FeNbO4 in Pnc2; HSE06; calculated min. direct gap: 3.67 eV [lab value: FeNbO4 (alloy, Pbcn): band gap 2.08 eV (photoelectrochemical spectral response)]